DFT results

DD-PBE0 gives Ga<sub>2</sub>Al<sub>3</sub>PAs<sub>4</sub> (Imm2, No. 44) a calculated smallest direct gap of 2.006 eV.
TPSSh predicts that r-BN (+3% uniaxial strain along [11-20]) has a calculated smallest direct gap of 5.557 eV. In the lab, BN (hexagonal (layered), P63/mmc) shows a smallest direct gap of 6.42 eV (film, 300 K, photocurrent excitation spectroscopy).